Computed values

PET-OMat-S (machine-learned potential) predicts that trigonal In3As2Sb [P31m] has a shear modulus (Hill average) of 21.89 GPa, a Young's modulus (Hill average) of 55.75 GPa, an elastic constant C11 of 72.53 GPa, an elastic constant C12 of 30.48 GPa, an elastic constant C13 of 18.94 GPa and an elastic constant C33 of 87.48 GPa.
PBEsol gives low cristobalite (SiO2) a shear modulus (Hill average) of 39.77 GPa, a Young's modulus (Hill average) of 61.54 GPa, an elastic constant C11 of 52.45 GPa, an elastic constant C12 of 3.13 GPa, an elastic constant C13 of -6.96 GPa and an elastic constant C33 of 45.42 GPa. When it is measured, the shear modulus is 39.1 GPa (α-cristobalite, 298 K, isotropic average), the Young's modulus is 65.17 GPa (α-cristobalite, 298 K, isotropic aggregate average from single-crystal elastic constants), the C11 is 59.4 GPa (single crystal, Brillouin scattering), the C12 is 3.8 GPa (single crystal, Brillouin scattering), the C13 is -4.4 GPa (Brillouin scattering) and the C33 is 42.4 GPa (single crystal, Brillouin scattering).
SevenNet-l3i5 (machine-learned potential) gives Nb4B2SnP [P-6m2] a shear modulus (Hill average) of 66.40 GPa, a Young's modulus (Hill average) of 174.1 GPa, an elastic constant C11 of 213.8 GPa, an elastic constant C12 of 89.02 GPa, an elastic constant C13 of 134.2 GPa and an elastic constant C33 of 276.9 GPa.
PET-MAD-S 1.6 (machine-learned potential) predicts that TaTiW4Mo2 [P-4m2] has a shear modulus (Hill average) of 91.60 GPa, a Young's modulus (Hill average) of 238.8 GPa, an elastic constant C11 of 324.8 GPa, an elastic constant C12 of 140.4 GPa, an elastic constant C13 of 142.3 GPa and an elastic constant C33 of 323.7 GPa.
PET-OMAD-S (machine-learned potential) gives cubic PtGaGe [F-43m] a shear modulus (Hill average) of 17.63 GPa, a Young's modulus (Hill average) of 50.37 GPa, an elastic constant C11 of 136.7 GPa, an elastic constant C12 of 108.2 GPa, an elastic constant C44 of 20.34 GPa and a Poisson's ratio (Hill average) of 0.429.
PBEsol gives YAlF6 [Fm-3m] a shear modulus (Hill average) of 42.85 GPa, a Young's modulus (Hill average) of 112.1 GPa, an elastic constant C11 of 247.6 GPa, an elastic constant C12 of 22.42 GPa and an elastic constant C44 of 19.41 GPa.
PET-OMat-S (machine-learned potential) gives orthorhombic Ti2VSi3 [Amm2] a shear modulus (Hill average) of 72.19 GPa, a Young's modulus (Hill average) of 185.7 GPa, a Poisson's ratio (Hill average) of 0.286, a longitudinal speed of sound in a polycrystal of 7.282 km/s, a transverse speed of sound in a polycrystal of 3.986 km/s and an elastic Debye temperature of 548.2 K.
PBEsol gives orthorhombic AlFeO3 [Amm2] (remark: not the ground state; doubtful) a shear modulus (Hill average) of 64.61 GPa, a Young's modulus (Hill average) of 170.3 GPa, a Poisson's ratio (Hill average) of 0.318, a longitudinal speed of sound in a polycrystal of 7.502 km/s, a transverse speed of sound in a polycrystal of 3.874 km/s and an elastic Debye temperature of 597.5 K.
MACE-MPA-0 (machine-learned potential) predicts that Cu2Ni3Sn2 [R-3m] has a shear modulus (Hill average) of 25.28 GPa, a Young's modulus (Hill average) of 70.54 GPa, an elastic constant C11 of 203.4 GPa, an elastic constant C12 of 130.4 GPa, an elastic constant C13 of 42.72 GPa and an elastic constant C33 of 188.9 GPa.
LDA gives K2CdF6 [Fm-3m] a shear modulus (Hill average) of 8.37 GPa, a Young's modulus (Hill average) of 23.53 GPa, an elastic constant C11 of 50.18 GPa, an elastic constant C12 of 36.77 GPa, an elastic constant C44 of 9.72 GPa and a Poisson's ratio (Hill average) of 0.405.
PET-OMAD-S (machine-learned potential) predicts that Al6PAs5 [C222] has a shear modulus (Hill average) of 36.92 GPa, a Young's modulus (Hill average) of 94.15 GPa, a Poisson's ratio (Hill average) of 0.275, a Vickers hardness (empirical estimate) of 5.575 GPa, a longitudinal speed of sound in a polycrystal of 5.833 km/s and a transverse speed of sound in a polycrystal of 3.250 km/s.
PET-OMAD-S (machine-learned potential) predicts that MgAu2Al [Cm] has a shear modulus (Hill average) of 29.41 GPa, a Young's modulus (Hill average) of 80.48 GPa, a Poisson's ratio (Hill average) of 0.368, a longitudinal speed of sound in a polycrystal of 3.573 km/s, a transverse speed of sound in a polycrystal of 1.633 km/s and an elastic Debye temperature of 214.1 K.
PBEsol gives tetragonal In5P2As3 [I-4m2] a shear modulus (Hill average) of 28.41 GPa, a Young's modulus (Hill average) of 73.56 GPa, an elastic constant C11 of 103.8 GPa, an elastic constant C12 of 28.24 GPa, an elastic constant C13 of 47.22 GPa and an elastic constant C33 of 83.92 GPa.
r2SCAN gives tetragonal Na2MnSnSe4 [I-4] a shear modulus (Hill average) of 6.84 GPa, a Young's modulus (Hill average) of 18.77 GPa, a largest spin moment on one atom of 4.404 μB, a Poisson's ratio (Hill average) of 0.372, a longitudinal speed of sound in a polycrystal of 2.971 km/s and a transverse speed of sound in a polycrystal of 1.340 km/s.
PET-OMat-S (machine-learned potential) gives tetragonal In4AlSb5 [I-4m2] a shear modulus (Hill average) of 18.96 GPa, a Young's modulus (Hill average) of 49.22 GPa, an elastic constant C11 of 70.21 GPa, an elastic constant C12 of 19.97 GPa, an elastic constant C13 of 32.24 GPa and an elastic constant C33 of 56.59 GPa.
PET-OMat-S (machine-learned potential) predicts that orthorhombic BAl3P3As [Pmm2] has a shear modulus (Hill average) of 50.94 GPa, a Young's modulus (Hill average) of 128.5 GPa, a Poisson's ratio (Hill average) of 0.261, a Vickers hardness (empirical estimate) of 7.692 GPa, a longitudinal speed of sound in a polycrystal of 7.450 km/s and a transverse speed of sound in a polycrystal of 4.236 km/s.